First-principles data

crystal, symmetry, case, observed, method, average volume per atom [Å³ per atom]
monoclinic Ag3 K1 O6 Rb2, "C2/m, no. 12", C2/m atomic arrangement with 67% mixed pairs, -, HSE, 17.2
Chevrel-phase Mo₃Te₄, -, -, "volume 24.94 Å³/atom (293 K, diffraction)", HSE, 25.8
trigonal O6 Ti2 Zr1, "P-3m1, no. 164", -, -, GGA-PBEsol, 9.7
trigonal Co4 Pd1 Pt1, "P3m1, no. 156", -, -, MACE-MPA-0 (machine-learned potential), 12.8
cubic Ga1 Li1 Pt1 Zr1, "F-43m, no. 216", -, -, rSCAN, 15.7
monoclinic C₁₀H₁₂N₂, "P2₁/c, no. 14", pressurized to 1.5 GPa, "C10H12N2 (P21/c) at ambient pressure: volume 9.28 Å³/atom (298 K, diffraction)", r²SCAN+rVV10, 7.7
MoCo2NiSi5, Cm, -, -, GGA-PBEsol, 13.1
C13H16Ru, P-1, at 2 GPa, "C13H16Ru (P-1) at ambient pressure: volume 8.54 Å³/atom (100 K, diffraction)", rVV10, 7.6
monoclinic C₂H₁₂F₆N₆Ti, "C2/m, no. 12", +1.2% (001) biaxial strain, -, r²SCAN+D3(BJ), 9.5
monoclinic Mg2 Pb1 Te4 Zn1, "Pm, no. 6", -, -, LDA, 31.5
thiogallate-type CdAl₂S₄, -, -, volume 22.82 Å³/atom (diffraction), PET-MAD-S 1.6 (machine-learned potential), 22.7
cubic Cu6 Pb1 Se8 W1, "F-43m, no. 216", -, -, PET-OMAD-S (machine-learned potential), 22.2
rhombohedral LiH₃N₃C₃Se₃Cl, "R3m, no. 160", pressurized to 8 GPa, -, HSE06+D3, 14.2
rhombohedral Br3 In1 K1, "R3, no. 146", -, -, LDA, 33.0
tetragonal Al1 Ga4 P5, "I-4m2, no. 119", -, -, GGA-PBEsol, 20.2
hexagonal Br3 Ce1, "P6₃/m, no. 176", -, -, MACE-MPA-0 (machine-learned potential), 31.6
Mg3GaSn4, Pmmm, +1% biaxial strain in the (001) plane, -, GGA-PBEsol, 23.0
monoclinic Hg1 In4 Se3, "P2/c, no. 13", -, -, r²SCAN, 25.9
Zn4S2SeTe, R3m, -, -, PET-OMat-S (machine-learned potential), 19.0
tetragonal Cr2 Ge2 Sc1, "I4/mmm, no. 139", -1.5% (001) biaxial strain, -, PET-OMat-S (machine-learned potential), 15.6
full-Heusler MnCo₂Ge, -, +1% (111) biaxial strain, -, HSE, 12.0
PdPt3In4, Im-3m, -0.75% uniaxial strain along [110], -, HISS+SOC, 17.4
tetragonal O8 Ta3 W1, "I4/mmm, no. 139", -, -, SevenNet-l3i5 (machine-learned potential), 10.6
tetragonal Co1 Cu2 La2 Ni1 Si4, "P4mm, no. 99", -1.5% (110) biaxial strain, -, GGA-PBEsol, 15.8
cubic Ca1 Hf1 O6 Pb2, "F-43m, no. 216", -, -, r²SCAN, 14.3
MnCo4Ni4, I4/mmm, -, -, r²SCAN, 11.0
tetragonal Mo1 Ti4, "I4/m, no. 87", uniaxial strain ε = +0.5% along [100], -, EAM (force field), 17.3
monoclinic Ca2 Ge1 N4 Sn3 Sr2, "Pm, no. 6", -, -, HSE, 19.1
rhombohedral F12 Mn1 Pb1 Tl4, "R-3m, no. 166", pressurized to 6 GPa, -, PET-OMat-S (machine-learned potential), 15.8
monoclinic Ba1 Cu1 In1, "C2/m, no. 12", -, -, GGA-PBEsol, 26.7
rhombohedral Au2 Cu1 Sn3, "R-3c, no. 167", -, -, GGA-PBEsol, 21.2
orthorhombic Co3 Ni2 Ti1, "Amm2, no. 38", -, -, GGA-PBEsol, 11.0